Computed values

Task: estimate the r2SCAN result for the (0 1 0) facet of calcium cadmium antimonide (Ca2CdSb2) (Pnma) (slab thickness = 4.6 Å).
Answer: ionization energy 4.25 eV

Q: What does HSE06 give for the (10-10) facet of calcium nickel aluminum silicide (Ca3NiAl3Si2) (P-62m) (slab thickness = 5.9 Å) (remark: doubtful: it includes the strain energy of another functional's geometry)?
A: The surface energy is 1.25 J/m².

Q: What does HISS give for the (1 1 0) facet of Sn2GeSi (I-42d) (d_slab = 4.3 Å, hydrogen termination)?
A: The ionization energy is 5.50 eV.

Task: estimate the r2SCAN+D3(BJ)-ATM result for InAlTeS2 (Cm).
Answer: electron effective mass 0.27 electron masses

Q: What does MS-PBEl give for LaPtAl (Pnma)?
A: The density of states within about 0.4 eV of the Fermi level is 0.544 states/eV per atom.

Task: estimate the PBEsol result for L10 NiMn.
Answer: density of states within about 0.4 eV of the Fermi level 0.786 states/eV per atom, spin polarisation near the Fermi level -43.43 %, largest spin moment on one atom 3.435 μB, magnetocrystalline anisotropy (positive for an easy axis) -0.003 meV/atom, magnetocrystalline anisotropy per volume (positive for an easy axis) -0.039 MJ/m³ and orbital moment of the most magnetic element 0.011 μB

Q: What does SevenNet-0 (machine-learned potential) give for a neutral silicon monovacancy (site 4 of 10) in SnGe3Si10 (R3m) (supercell size: 42 atoms, reference: pure elements)?
A: The formation energy is 0.32 eV.

Task: estimate the r2SCAN result for Ni7Ge (P-6m2).
Answer: lattice constant a 4.951 Å and lattice constant c 4.074 Å

Q: What does HSE06 give for boron at the aluminum position in NiAs-type aluminium arsenide (P63/mmc) (1 out of 18)?
A: The density of states within about 0.4 eV of the Fermi level is 0.171 states/eV per atom.

Q: What does HSE06+D3(BJ) give for a 2D sheet of nickel vanadium selenide (NiV2Se6) (C2/m) (1L)?
A: The work function is 5.28 eV.

Task: estimate the PBEsol+DMFT result for α-PbO2-type manganese difluoride.
Answer: largest lasting moment of a d shell in the paramagnet 4.922 μB and largest instantaneous moment of a d shell 4.930 μB

Q: What does PBEsol give for V (Im-3m)?
A: The density of states within about 0.2 eV of the Fermi level is 1.738 states/eV per atom and the mean Fermi velocity is 4.076 10⁵ m/s.

Q: What does PBEsol give for P substituting for Sb in FrNa2SbS4 (I-42m) (1 in 4)?
A: The substitution energy is -0.78 eV.

Q: What does HSE06 give for cesium thallium potassium sulfide (CsTl3K4S4) (Pm) (remark: doubtful: it includes the strain energy of another functional's geometry)?
A: The formation energy is -0.82 eV per atom.

Task: estimate the BEEF-vdW result for copper at the manganese position (site 2 of 3) in cesium manganese trichloride (CsMnCl3) (R3m) (1 out of 6).
Answer: net spin moment of the cell 5.949 μB and largest spin moment on one atom 4.472 μB

Q: What does HSE06 give for sulfur at the oxygen position (site 3 of 3) in BaI2O6 (C2/c) (1 out of 24)?
A: The substitution energy is 2.53 eV.

Task: estimate the PBEsol+D3 result for the (0001) facet of corundum-type gallia (slab thickness = 6.7 Å).
Answer: computed smallest direct gap 3.150 eV
As measured, bulk Ga2O3 (α (corundum), R-3c) has a smallest direct gap of 5.3 eV.

Q: What does LDA give for zinc at the aluminum position in nickel aluminum germanide (Ni5Al2Ge) (C2/m) (1 out of 8) (remark: doubtful: it includes the strain energy of another functional's geometry)?
A: The substitution energy is 0.64 eV.

Q: What does LDA give for the (10-10) facet of magnesium zinc oxide (MgZn2O3) (P-3m1) (slab thickness = 5.2 Å)?
A: The electron affinity is 4.88 eV.

Task: estimate the PBEsol+DMFT result for the (100) surface of ZnVO3 (Pnma) (5.1 Å film).
Answer: largest lasting moment of a d shell in the paramagnet 0.958 μB and largest instantaneous moment of a d shell 1.566 μB

Task: estimate the HSE06 result for a thin film exposing the (100) face of YTi2Ir2 intermetallic (~8 Å thick, indexed on the ordered crystal's axes, outermost Ir replaced by Rh) (remark: doubtful).
Answer: work function 3.56 eV

Q: What does HSE06 give for the (1 0 0) facet of cobalt digermanide (CoGe2) (C2/m) (slab thickness = 7.2 Å)?
A: The work function is 4.66 eV.

Task: estimate the HISS result for the (1 0 0) facet of Zn5S4Te (I-4) (slab thickness = 4.3 Å).
Answer: ionization energy 6.58 eV

Task: estimate the HSE06 result for a neutral plutonium monovacancy in cubic Laves phase PuAl2 (24-atom host supercell).
Answer: computed gap between filled and empty levels 0.000 eV, net spin moment of the cell 6 μB and largest spin moment on one atom 5.455 μB

Q: What does PBEsol give for a neutral Sn vacancy in LiZrRhSn (F-43m) (32-atom cell, from the pure elements)?
A: The formation energy is 4.98 eV.

Task: estimate the PET-MAD-S 1.6 (machine-learned potential) result for arsenic at the tellurium position (site 1 of 2) in Pb8Se5Te3 (C2/m) (1 out of 9).
Answer: substitution energy 0.76 eV

Task: estimate the r2SCAN result for the (1 1 0) facet of strontium yttrium selenide (SrY4Se5) (C2/m) (slab thickness = 7.7 Å).
Answer: work function 3.30 eV

Task: estimate the r2SCAN+D3(BJ)-ATM result for a neutral P-on-Zn antisite in Zn2PBr (P-4m2) (32-atom cell).
Answer: net spin moment of the cell 1 μB and largest spin moment on one atom 0.367 μB

Q: What does PET-OMat-S (machine-learned potential) give for bromine at the tellurium position (site 2 of 5) in WMo3Se3Te5 (P1) (1 out of 10) (remark: doubtful: it includes the strain energy of another functional's geometry)?
A: The substitution energy is 0.24 eV.

Task: estimate the vdW-DF3-opt1 result for rutile (titania).
Answer: computed widest gap near the Fermi level 1.851 eV and computed gap between filled and empty levels 1.851 eV
In experiments on it, the band gap is 3.03 eV (rutile).

Task: estimate the LDA result for AlInGa4Te3S3 (Cm).
Answer: electron effective mass 0.33 electron masses

Q: What does HSE06 give for the (11-20) facet of manganese tin fluoride (Mn2SnF6) (P-31m) (slab thickness = 11.1 Å)?
A: The largest spin moment on one atom is 4.422 μB.